crystal & symmetry & case & method & remark & result & measured \\
\hline
MgV2O6 & C2/m & - & PBEsol & without LO-TO splitting & highest optical phonon frequency at Γ 1002 1/cm & highest zone-centre phonon 922 cm⁻¹ (monoclinic brannerite-type, powder, 300 K, Raman) \\
CdSbP & C2 & - & r²SCAN & - & volume 26.9 Å³/atom & - \\
Te2Se & R3m & -3% biaxial strain in the (0001) plane & EV93 & - & calculated minimum direct band gap 0.901 eV & - \\
SrCaO2 & R-3m & - & PBEsol & - & calculated bandgap energy 3.24 eV & - \\